First-principles data

crystal	space group	system	observed	theory	remark	result
AgNi2Si	-	thin film exposing the (110) face, about 8 Å thick (on the ordered crystal's own axes)	-	PBEsol	-	density of states within about 0.2 eV of the Fermi level 0.498 states/eV per atom
GaAlAs2	P3m1	Sn substituting for Ga (site 1 of 3), 1 in 12	-	r2SCAN	-	lattice constant a 4.028 Å; lattice constant c 19.81 Å; mean distance from the doped site to its 4 nearest neighbours 2.628 Å; change in volume per atom 1.596 %
Ta2WMoC4	P3m1	(11-20) surface, 4.4 Å film	-	r2SCAN+SOC	-	theoretical band gap 0.0 eV
AlZr2Mg	P4/mmm, no. 123	neutral argon interstitial defect, 36-atom cell, from the pure elements	-	TM	doubtful: it includes the strain energy of another functional's geometry	formation energy 5.2 eV
GaNiRuMn	F-43m, no. 216	-	-	PBEsol	-	elastic constant C12 177.4 GPa; elastic constant C44 122.3 GPa; largest spin moment on one atom 3.139 μB; Poisson's ratio (Hill average) 0.322; longitudinal speed of sound in a polycrystal 5.843 km/s; transverse speed of sound in a polycrystal 2.994 km/s
Ti2Se3(010) surface	P2_1/m, no. 11	8.8 Å film	-	GAM	-	density of states within about 0.2 eV of the Fermi level 0.631 states/eV per atom
La3Mg4(101) surface	I4/mmm, no. 139	10.3 Å film	-	r2SCAN	-	mean distance to the nearest neighbour 3.209 Å; distance between the film's outermost nuclei 9.335 Å; shortest distance between two atoms 3.044 Å
Co3IrTe8	C2/m, no. 12	-	-	MS-PBEl	-	density of states within about 0.4 eV of the Fermi level 0.473 states/eV per atom
IrMgGe(100) surface	P4/nmm, no. 129	12.2 Å film	-	BLYP	doubtful: the k-mesh, or the interpolation on it, may be too coarse	work function 3.6 eV
L12 Mn3Ge	Pm-3m	-	a = 3.802 Å (powder, X-ray Rietveld refinement)	r2SCAN	-	lattice constant a 3.781 Å
AuSc3O6(100) surface	P-1, no. 2	6.4 Å film	-	MS-B86bl	doubtful: it includes the strain energy of another functional's geometry	surface energy 1.2 J/m²
Fe11Si5	Pm-3m, no. 221	bismuth substitutional on silicon (site 3 of 3), 20% Bi	-	PBEsol	-	mean distance from the doped site to its 8 nearest neighbours 2.534 Å; change in volume per atom 7.710 %
V2S	P4/nmm, no. 129	two-dimensional (2D) nanosheet, 3 layers	-	rVV10	-	work function 4.5 eV
VCr4Te8	P-3m1, no. 164	bismuth substitutional on tellurium (3-fold site), 1 in 16	-	HSE06	-	density of states within about 0.4 eV of the Fermi level 0.297 states/eV per atom; spin polarisation near the Fermi level 32.28 %; largest spin moment on one atom 3.739 μB
Cd2MgSSe2(001) surface	Immm, no. 71	11.7 Å film	-	BLYP	doubtful: it includes the strain energy of another functional's geometry	surface energy 0.3 J/m²
Cr	Im-3m, no. 229	vanadium at a substitutional site, 1 in 32	-	r2SCAN	-	lattice constant a 2.833 Å; mean distance from the doped site to its 8 nearest neighbours 2.472 Å; change in volume per atom 0.432 %
Cu8Ni4Sr	I4/mmm, no. 139	cobalt substitutional on copper (9-fold site), 6.25% Co	-	r2SCAN	-	density of states within about 0.4 eV of the Fermi level 0.616 states/eV per atom; spin polarisation near the Fermi level -15.58 %; largest spin moment on one atom 1.913 μB
SrGeH6	R-3m	-	-	r2SCAN	-	volume 10 Å³ per atom
OsLi2Cl6	R-3, no. 148	manganese substitutional on lithium, 1 in 8	-	r2SCAN+rVV10	-	lattice constant a 6.180 Å; lattice constant c 17.11 Å; mean distance from the doped site to its 6 nearest neighbours 2.522 Å; change in volume per atom 0.973 %
KGaPo2	I4/mcm	-	-	TM	doubtful: it includes the strain energy of another functional's geometry	formation energy -0.5 eV per atom
GaPdMg	P-6m2, no. 187	neutral antisite magnesium on the gallium sublattice, 36-atom cell, from the pure elements	-	r2SCAN	-	formation energy 0.3 eV
AlGa4N2P3	Cm, no. 8	-	-	vdW-DF-C09	-	density of states within about 0.4 eV of the Fermi level 0.062 states/eV per atom
AlGa4Au3Ca2	C222, no. 21	-	-	PBEsol	-	density of states within about 0.4 eV of the Fermi level 0.403 states/eV per atom
LiOH	P4/nmm, no. 129	neutral vacant hydrogen site, 24-atom cell, from the pure elements	-	rVV10	-	formation energy 3.0 eV